Within r²SCAN, Pb2MgGeS4 (Pmm2) is found to have an energy of formation of -0.73 eV/atom. In experiments on PtTe2 (P-3m1), the formation enthalpy is -14 kcal/mol (298 K). Within r2SCAN+D3(BJ), PtTe2 (P63mc) is found to have an energy of formation of -0.42 eV/atom. tetragonal AgRaSH (P4/nmm) was studied in HSE06, where its energy of formation equals -0.81 eV/atom. Within LDA, monoclinic C2H6Se6 (P21/c) (remark: doubtful: it includes the strain energy of another functional's geometry) is found to have an energy of formation of 0.25 eV/atom. Within HSE06, tetragonal La12Pb3Al intermetallic (P4/mmm) is found to have an energy of formation of -0.40 eV/atom. Within GAM, trigonal Ni7Au2 intermetallic (P-31m) is found to have an energy of formation of 0.16 eV/atom. PdAu6In (I4/mmm) was studied in r2SCAN+D3(BJ)-ATM, where its energy of formation equals -0.17 eV/atom. Within N12, orthorhombic CoCuAl2 intermetallic (Cmme) is found to have an energy of formation of -0.41 eV/atom. Within RPA@PBEsol, cubic CoCuSb (cobalt copper antimonide) (F-43m) (remark: doubtful: it includes the strain energy of another functional's geometry) is found to have an energy of formation of 0.26 eV/atom. monoclinic Al2InAs2Sb (Cm) was studied in vdW-DF-cx (remark: doubtful: it includes the strain energy of another functional's geometry), where its energy of formation equals -0.25 eV/atom. monoclinic BiLaKCsSe4 (P2/m) was studied in PBEsol+D3(BJ) (remark: doubtful: it includes the strain energy of another functional's geometry), where its energy of formation equals -1.37 eV/atom. Within PBEsol, CrTi2NbN4 (R3m) is found to have an energy of formation of -1.42 eV/atom. hexagonal Ag3Ca3AsP2 (P-6) was studied in PBEsol, where its energy of formation equals -0.81 eV/atom. rhombohedral Y4SeS2 (R-3m) was studied in HSE06, where its energy of formation equals -1.86 eV/atom. Within SevenNet-l3i5 (machine-learned potential), rhombohedral ordered GeS0.2Te0.8 (R-3m) is found to have an energy of formation of -0.09 eV/atom. trigonal InGa3Tl4Se8 (indium gallium thallium selenide) (P3m1) was studied in BEEF-vdW (remark: doubtful: it includes the strain energy of another functional's geometry), where its energy of formation equals -0.29 eV/atom. Within BEEF-vdW, tetragonal Zr3Mn2Pd intermetallic (P4/mmm) (remark: doubtful: it includes the strain energy of another functional's geometry) is found to have an energy of formation of -0.31 eV/atom. orthorhombic Mg2Co2Ga intermetallic (Immm) was studied in r²SCAN (remark: doubtful), where its energy of formation equals -0.02 eV/atom. rhombohedral HfAg2SeO6 (R3) was studied in HSE06, where its energy of formation equals -1.30 eV/atom. AuHg2AlSe4 (I-42m) was studied in PET-OMat-S (machine-learned potential), where its energy of formation equals -0.34 eV/atom. As measured, Pd2Ga (Pnma) has a formation enthalpy of -193 kJ/mol (give or take 0.021, by high-temperature direct synthesis calorimetry). tetragonal Pd2Ga intermetallic (I4/mcm) was studied in mBEEF, where its energy of formation equals -0.60 eV/atom. Within r2SCAN+rVV10, rhombohedral Sc4PtAg2Ga intermetallic (R-3m) is found to have an energy of formation of -0.68 eV/atom. Within r²SCAN, rhombohedral Hf5Si2N3 (R-3m) is found to have an energy of formation of -1.32 eV/atom. hexagonal Zr3Ti3Sn2Ge (zirconium titanium tin germanide) (P-62m) was studied in LDA (remark: doubtful: it includes the strain energy of another functional's geometry), where its energy of formation equals -0.65 eV/atom. Within MACE-MPA-0 (machine-learned potential), WMn2Ge (P4/mmm) is found to have an energy of formation of -0.04 eV/atom. Within PBEsol, hexagonal VRh7 intermetallic (P-6m2) is found to have an energy of formation of -0.19 eV/atom. orthorhombic W2Co3Ag3 intermetallic (Amm2) was studied in TM (remark: doubtful: it includes the strain energy of another functional's geometry), where its energy of formation equals 0.61 eV/atom. Within RPA@r2SCAN, rhombohedral LiScHf2O6 (lithium scandium hafnium oxide) (R3) (remark: doubtful: it includes the strain energy of another functional's geometry) is found to have an energy of formation of -3.52 eV/atom. Within PET-OMat-S (machine-learned potential), monoclinic Ni2CuAuSe8 (nickel copper gold selenide) (C2/m) is found to have an energy of formation of -0.16 eV/atom. WMo2Si2C5 (R3m) was studied in SG4 (remark: doubtful: it includes the strain energy of another functional's geometry), where its energy of formation equals 0.34 eV/atom. Within r2SCAN+rVV10, Hf2S2SeTe (Cm) (Cm order with 30% unlike pairs) is found to have an energy of formation of -1.35 eV/atom. tetragonal HgNaPS4 (I-4) was studied in PET-MAD-S 1.6+D3(BJ) (machine-learned potential), where its energy of formation equals -0.61 eV/atom.